Computed values

Formula  Symmetry  experimental value  Theory  E_f [eV atom⁻¹]
Th(SO4)(TeO3)  P21/c  -  r²SCAN  -2.19
LiScAl2  Fm-3m  -  GGA-PBE  -0.26
KNbV2O8  C2/m  -  r2SCAN+rVV10  -2.67
La₂NS  No. 194  -  r2SCAN+rVV10  -2.00
CuZnPS4  I-4  -  GGA-PBE  -0.39
ClH₂MgP  No. 25  -  r²SCAN  -0.77
BaMoO3  P4/mbm  BaMoO3 (Pm-3m): formation enthalpy = -1227 kJ/mol (give or take 0.031, at 298 K, by bomb calorimetry and emf)  r2SCAN+U  -2.63
BPd  No. 194  -  r²SCAN  -0.04
OsVW  No. 62  -  r²SCAN  -0.09
gamma-Br₃CsSn  -  -  r2SCAN+rVV10  -1.36
Be₄TeZr₃  No. 187  -  r²SCAN  -0.44
InNaSe₂  No. 166  -  r2SCAN+rVV10  -1.01
Ba₂VO(PO₄)₂·H₂O  No. 8  -  r2SCAN+U  -2.65
Rb2PtTe  Cmcm  -  r²SCAN  -0.75
KNaAs2Te2O12  P-3  -  r2SCAN+rVV10  -1.45
AgBr₃Cs  No. 139  -  HSEsol  -1.00